Benchmark for MnSb2N4H8S4 (C2/c)

Volume: experiment: 13.35 Å³/atom (293 K, diffraction) | calculated: r2SCAN+rVV10 13.09 Å³/atom